According to DFT (r2SCAN), cinnabar-type CdTe (remark: without LO-TO splitting) has a highest optical phonon frequency at Γ of 162 1/cm. In experiments on CdTe (F-43m), the highest zone-centre phonon is 141 cm⁻¹ (Raman scattering).